GGA-PBE run on SrAuBi (space group P6₃/mmc), -1% biaxial strain in the (10-10) plane finished: volume = 30.4 Å³ per atom [observed: unstrained SrAuBi (P63/mmc): volume = 28.80 Å³/atom (diffraction)]
EAM (force field) run on Fe₇Pt₈Pd (space group Cmmm) finished: volume = 13.1 Å³ per atom
GFN1-xTB (tight binding) run on Ga₂AlPAs₂ (space group P3m1) finished: shear modulus (Hill average) = 29.87 GPa, Young's modulus (Hill average) = 75.99 GPa, elastic constant C11 = 99.75 GPa, elastic constant C12 = 36.80 GPa, elastic constant C13 = 30.83 GPa, elastic constant C33 = 104.1 GPa
GGA-PBEsol run on AgCuAl₂Se₄ (space group I4̄) finished: bulk modulus = 68 GPa
rSCAN run on Rb₂PdC₂ (space group P3̄m1) (remark: doubtful) finished: hole mass (harmonic mean over directions) = 0.690 m_e
rSCAN run on L12 PdPt₃ finished: density of states within about 0.2 eV of the Fermi level = 1.618 states/eV per atom, mean Fermi velocity = 3.336 10⁵ m/s
LDA run on YBr3 (space group C2/m) finished: volume = 32.2 Å³ per atom
GGA-PBEsol run on KLaTi₂O₆ (space group P4/mmm) (remark: doubtful: it includes the strain energy of another functional's geometry) finished: formation energy = -3.13 eV per atom